Calculated properties

Crystal & Space group & Functional & Remark & Result & expt. \\
\hline
rutile nickel(II) fluoride & P42/mnm & HSE06+D3 & D3 may have made this false & Debye temperature 457 K & Debye temperature 459 K (single crystal, from elastic constants) \\
NaCl-type cesium hydride & - & BLYP & - & formation energy -0.2 eV per atom & formation enthalpy -50 kJ/mol, or -0.259 eV/atom (cubic) \\